Simulation summary

- PtPdNd2O5 (P42/m, tetragonal): r²SCAN incompressibility 156 GPa
- NbGe (Pnma, orthorhombic): PBEsol incompressibility 173 GPa
- HfZrBr8 (C2): r2SCAN+rVV10 incompressibility 22 GPa
- fergusonite NbYO4 (C2/c, monoclinic): r2SCAN+rVV10 incompressibility 157 GPa
- NbCaO3 (Pnma, orthorhombic): r²SCAN incompressibility 179 GPa
- WYN3 (C2/c, monoclinic): r²SCAN incompressibility 72 GPa
- magnesite (MgCO3) (R-3c): r²SCAN incompressibility 117 GPa [expt.: bulk modulus = 117 GPa]
- AlW3 (Pm-3n, cubic): r²SCAN incompressibility 268 GPa
- Pt3Co2O8 (P4332, cubic): r²SCAN incompressibility 147 GPa
- RuOsB2 (P-6m2): r²SCAN incompressibility 349 GPa
- V2Mo2O11 (P-1): r2SCAN+U incompressibility 83 GPa
- LiSi11B6 (P-1, triclinic): r²SCAN incompressibility 93 GPa
- VO(BO3) (R3m): r2SCAN+U incompressibility 34 GPa
- RbRhS2 (R-3m): r2SCAN+rVV10 incompressibility 75 GPa
- AlFe3 (I4/mmm, tetragonal): r²SCAN incompressibility 161 GPa [expt.: AlFe3 (Fm-3m): bulk modulus = 147 GPa (sound velocities)]
- Ca2Bi2O7 (Imma): r²SCAN incompressibility 122 GPa
- Zr3Ti5Re (P1): r²SCAN incompressibility 110 GPa
- Al2B2O (R-3m, rhombohedral): PBEsol incompressibility 172 GPa
- AuPt2Zr2YSb4 (Cc, monoclinic): r²SCAN incompressibility 114 GPa
- Ir2CdSe4 (P-3m1, trigonal): r²SCAN incompressibility 63 GPa
- MnCrV2Si (R3m, rhombohedral): r²SCAN incompressibility 151 GPa
- FeAlB2O6 (R-3, rhombohedral): r2SCAN+U incompressibility 211 GPa
- Ni5Ge3 (P63/mcm, hexagonal): r²SCAN incompressibility 146 GPa
- Cu2TlRbO2 (P-4m2, tetragonal): r2SCAN+U incompressibility 26 GPa
- Fr2GeO3 (Cmce): PBEsol incompressibility 24 GPa
- CrO2 (Pbcn): r²SCAN incompressibility 243 GPa [expt.: CrO2 (P42/mnm): bulk modulus = 235 GPa (powder, high-pressure X-ray diffraction)]
- ZnCu2I4 (I-42m, tetragonal): r2SCAN+rVV10 incompressibility 27 GPa
- SrTeO3 (Pbca): r²SCAN incompressibility 39 GPa
- In2Zn4As3I5 (Amm2, orthorhombic): r2SCAN+rVV10 incompressibility 28 GPa
- Rh3Fe2NaO8 (P4332, cubic): r2SCAN+U incompressibility 195 GPa
- BiCeNSe2 (P4/nmm, tetragonal): r²SCAN incompressibility 60 GPa
- Hf18MgLi5N24 (Cm, monoclinic): r²SCAN incompressibility 232 GPa